DFT results

Formula & Symmetry & Theory & Result & experiment \\
\hline
LiBrO$_{4}$·3H$_{2}$O & No. 186 & hybrid DFT (HSE06) & calculated bandgap 5.60 eV & - \\
Tl2Te3 & C2/c & r²SCAN+rVV10 & volume 33.4 A^3/atom & Tl2Te3 (Cc): volume = 32.91 Å³/atom (diffraction) \\